Calculated properties

- Ba2Pt4AuAs3 (P-4m2): r2SCAN calculated band gap 0.00 eV
- Y2MgRh4Ge3 (P-4m2): r2SCAN calculated band gap 0.00 eV
- Y2AuC (P63/mmc): HSE06 calculated band gap 0.00 eV
- Cs2CdNp2S6 (C2/m): HSE06 calculated band gap 2.40 eV
- Li3NdBi2 (P-3m1): HSE06 (remark: 4f levels left out) calculated band gap 0.00 eV
- RbK5H6 (C2/m): HSE06 calculated band gap 4.36 eV
- Na2Ag2TiS4 (I-42m): r2SCAN+rVV10 calculated band gap 1.91 eV
- orthorhombic perovskite calcium zirconium sulfide: GW (G0W0@r2SCAN) calculated band gap 2.29 eV
- Cs3RbOCl2 (Immm): HSE06 calculated band gap 1.69 eV
- Na3USn2Te6 (C2/m): HSE06 (remark: HSE06's gap comes out well under the semilocal one, so its electrons may have settled in another state) calculated band gap 0.00 eV
- Hf4Te5S (C2/m): HSE06 calculated band gap 0.00 eV
- CeRuH6 (R-3m): r2SCAN calculated band gap 0.79 eV
- CrV5(PO4)6 (P1): r2SCAN+U calculated band gap 0.38 eV
- Ba3La3Ti4NbO18 (R3m): HSE06 calculated band gap 3.99 eV
- Pd4Cu3In2 (C2/m): r2SCAN calculated band gap 0.00 eV
- Ba2BSe4 (P21/m): HSE06 calculated band gap 0.00 eV
- Ba2FeSbS5 (Pnma): HSE06 calculated band gap 2.26 eV [observed: band gap = 0.95 eV (orthorhombic Pnma, powder, UV-vis-NIR absorption)]
- PaVO5 (C2/c): HSE06 calculated band gap 4.43 eV
- K2Li2P2O7 (C2/c): HSE06 calculated band gap 7.09 eV
- YMn3(BO3)4 (R3): HSE06 calculated band gap 2.49 eV
- LiIn2GaI4 (P2/m): HSE06 calculated band gap 1.37 eV
- Sr4Pd2Cu (Cm): r2SCAN calculated band gap 0.00 eV
- Ba2PuTiO6 (Fm-3m): r2SCAN+U calculated band gap 1.74 eV
- zinc-blende indium nitride: HSE06 calculated band gap 0.47 eV [observed: band gap = 0.61 eV (zincblende, direct)]